compound & symmetry & case & method & remark & result & measured \\
\hline
monoclinic Ag2TiInO4 (silver titanium indium oxide) & C2/m & - & DFT-HSE06 & not the ground state & volume 13.9 Å³ per atom & - \\
Heusler FeCo2Ge & - & uniaxially strained by -1.2% along [110] & DFT-r2SCAN & - & density 8.864 g/cm³; mean distance to the nearest neighbour 2.456 Å; shortest distance from Ge to its first shell of neighbours 2.455 Å; longest distance from Ge to its first shell of neighbours 2.476 Å; mean transverse strain 0.361 % & - \\
rhombohedral Ca3Bi2Se6 (calcium bismuth selenide) & R-3m & - & mTASK & - & calculated band gap 2.02 eV & - \\
monoclinic MgGa4O7 (magnesium gallium oxide) & C2/c & at 6 GPa & GFN1-xTB (tight binding) & - & volume 12.2 Å³ per atom & - \\
monoclinic Y2C3N6 & C2/m & - & N12 & - & mean electronic relative permittivity 4.394; long-wavelength refractive index (mean over directions) 2.096 & - \\
V2Pd8NiRu & C2/m & +2.4% uniaxial strain along [010], other dimensions held & DFT-HSE06 & - & calculated band gap 0.00 eV & - \\
rhombohedral Ba4N2FI & R-3m & - & DFT-PBEsol & - & elastic Debye temperature 214.8 K & - \\
orthorhombic HfW2N (hafnium tungsten nitride) & Cmmm & - & PET-OMat-S (machine-learned potential) & without LO-TO splitting & highest zone-center phonon frequency 566 cm⁻¹ & - \\
CdZn3S2Se2 & Cmm2 & - & DFT-r2SCAN & - & lowest optical phonon at the zone centre (negative if imaginary) 61.53 cm⁻¹; mean electronic relative permittivity 5.960; long-wavelength refractive index (mean over directions) 2.441 & - \\
Cu2SiSe3 & Cmc21 & - & DD-r2SCANH & - & calculated smallest direct gap 1.671 eV & - \\
tetragonal Pt-Ag compound Pt8Ag & I4/mmm & - & DFT-r2SCAN & - & density of states within about 0.4 eV of the Fermi level 1.312 states/eV per atom & - \\
rhombohedral La-Ir-Ni compound La2IrNi & R3m & - & rVV10 & - & formation energy -0.43 eV per atom & - \\
MgAl2O4 spinel & Fd-3m & -1.2% uniaxial strain along [111] & r2SCAN+D3(BJ) & without LO-TO splitting & highest zone-center phonon frequency 784 cm⁻¹ & unstrained MgAl2O4 (cubic spinel, Fd-3m): highest zone-centre phonon = 768 cm⁻¹ (single crystal, confocal Raman) \\
rhombohedral Ca2Ga4SO7 & R3m & - & G0W0+BSE & - & refractive index at 589 nm with excitons 2.107 & - \\
trigonal LaMnSbO6 & P312 & under biaxial strain of -3% in the (10-10) plane & DFT-r2SCAN & - & largest spin moment on one atom 2.618 μB; energy relative to the unstrained cell 17.71 meV/atom; mean in-plane stress, positive in tension -7.252 GPa & - \\
rhombohedral V2IrC (vanadium iridium carbide) & R-3m & - & RPA@r2SCAN & - & formation energy -0.53 eV per atom & - \\